{"formula": "WMoCAl", "sg": "No. 156", "case": "at the lattice parameters of WMoCSi", "xc": "GGA-PBEsol", "phonon-limited in-plane resistivity ρ_ab at 300 K [μΩ-cm]": 22.85, "ρ_ph(300 K) along c [μΩ-cm]": 54.74, "λ_e-ph": 0.467, "conduction-electron mean free path at 300 K [nm]": 4.396}
{"formula": "AlB2-type TaB2", "xc": "r2SCAN meta-GGA", "bulk resistivity at room temperature [μΩ-cm]": 11.7, "experimental value": "resistivity 32.5 μΩ cm (298 K, probably sintered sample)"}
{"formula": "Cd2STe", "sg": "P-4m2", "xc": "GGA-PBE", "CBM effective mass [m0]": 0.07}
{"formula": "zinc-blende GaAs", "case": "-3% (111) biaxial strain", "xc": "MS2", "mean atomic volume [Å³ per atom]": 21.5, "experimental value": "unstrained GaAs (F-43m): volume 22.59 Å³/atom (diffraction)"}
{"formula": "TaN", "sg": "No. 194", "xc": "GGA-PBE", "calculated energy gap [eV]": 0.00, "experimental value": "TaN (ε, hexagonal B35): band gap 0 eV (a metal, no gap)"}
{"formula": "2H-SnS2", "sg": "P-3m1", "case": "+1% biaxial strain in the (0001) plane", "xc": "DFT-LDA", "total energy per atom referenced to zero strain [meV atom⁻¹]": 1.939, "direction-averaged in-plane stress σ_ip (positive for tension) [GPa]": 1.456}
{"formula": "HfBe7", "sg": "P-6m2", "xc": "GGA-PBEsol", "mean atomic volume [Å³ per atom]": 10.5}
{"formula": "Al2N", "sg": "No. 141", "xc": "GGA-PBEsol", "remark": "without LO-TO splitting", "highest Γ-point phonon frequency [cm⁻¹]": 667}